intermetallic YTiCo2 in #123 | DFT (r2SCAN) | V/N 16.1 Å³ per atom
Li2AgNpS4 (lithium silver neptunium sulfide) in #10 | DFT (r2SCAN) | V/N 19.2 Å³ per atom
Cu(SeO2)2(AsF6)2 in #5 | DFT (r2SCAN) | V/N 14.4 Å³ per atom
intermetallic NiPt3 in #12 | DFT (r2SCAN) | V/N 14.4 Å³ per atom
BaSrSi2 in Pmc21 | DFT (r2SCAN) | V/N 29.6 Å³ per atom
Ba3Pu2O7 (barium plutonium oxide) in #12 | r2SCAN+U | V/N 18.1 Å³ per atom
Y8RuCu2 in C2/m | DFT (r2SCAN) | V/N 25.8 Å³ per atom
Sm2Ru5Ga9 in I4/mmm | DFT (r2SCAN) | V/N 16.0 Å³ per atom; vs experiment: volume = 16.05 Å³/atom (293 K, diffraction)
Cs2Mg2Te2Se in #12 | r2SCAN+rVV10 | V/N 37.2 Å³ per atom
CaCuVTe3 in P21/m | r2SCAN+rVV10 | V/N 25.1 Å³ per atom
Sr2Au6Ge3 (strontium gold germanide) in #189 | DFT (r2SCAN) | V/N 21.8 Å³ per atom
Sr14Al8As3 (strontium aluminum arsenide) in #148 | DFT (r2SCAN) | V/N 32.7 Å³ per atom
SrCaAgGa in F-43m | DFT (r2SCAN) | V/N 27.1 Å³ per atom
LaMgPd5P2 in P4/mmm | DFT (r2SCAN) | V/N 16.4 Å³ per atom
C10H23NO4 in #2 | r2SCAN+rVV10 | V/N 7.5 Å³ per atom
intermetallic La4RhSn8 in #25 | DFT (r2SCAN) | V/N 28.5 Å³ per atom